Benchmark for trirutile Cr2WO6 (P42/mnm)

Lattice constant c
- calculated, PBE+U: 9.103 Å
- expt.: 8.87 Å (diffraction)

Lattice constant a
- calculated, PBE+U: 4.657 Å
- expt.: 4.571 Å (diffraction)
- expt.: 4.582 Å (trirutile, powder)

Volume
- calculated, PBE+U: 10.97 Å³/atom
- expt.: 10.35 Å³/atom (diffraction)